r²SCAN gives alpha-LiSiON a mean atomic volume of 9.8 A^3/atom. r2SCAN+U predicts that Li5NiO4 (Aea2) has a mean atomic volume of 9.4 A^3/atom. r²SCAN gives bcc Co a mean atomic volume of 11.0 A^3/atom. When Co (Fm-3m) is measured, the volume is 11.13 Å³/atom (291 K, diffraction). r²SCAN gives monoclinic Li2Ni(CO3)2 (P2_1/c) a mean atomic volume of 9.9 A^3/atom. r²SCAN gives rhombohedral Cs3Ag3As2 (R-3m) a mean atomic volume of 33.4 A^3/atom. r²SCAN gives tetragonal Mn3Ge5 (P-4n2) a mean atomic volume of 15.1 A^3/atom. r2SCAN+rVV10 predicts that tetragonal SrIn2I8 (I422) has a mean atomic volume of 49.6 A^3/atom. r2SCAN+rVV10 predicts that YAsS4 (P-1) has a mean atomic volume of 24.5 A^3/atom. r²SCAN gives monoclinic Ca2AgGe2 (C2/m) a mean atomic volume of 22.9 A^3/atom. r²SCAN predicts that Eu2Mo2O7 pyrochlore has a mean atomic volume of 13.0 A^3/atom. r²SCAN predicts that cubic MgO (Pm-3m) has a mean atomic volume of 9.0 A^3/atom. When MgO (Fm-3m) is measured, the volume is 9.34 Å³/atom (diffraction). r²SCAN predicts that orthorhombic Mg2Co5B4 (Fmmm) has a mean atomic volume of 10.2 A^3/atom. rev-vdW-DF2 gives trigonal Bi4SiTe7 (P-3m1) a mean atomic volume of 33.0 A^3/atom. r²SCAN predicts that tetragonal NaAgAl2Se4 (I-4) has a mean atomic volume of 25.5 A^3/atom. r²SCAN gives L12 Fe3Ga (Pm-3m) a mean atomic volume of 12.1 A^3/atom. As measured, it has a volume of 12.45 Å³/atom (diffraction). r²SCAN gives rhombohedral MgTi4Co5 (R-3m) a mean atomic volume of 13.3 A^3/atom.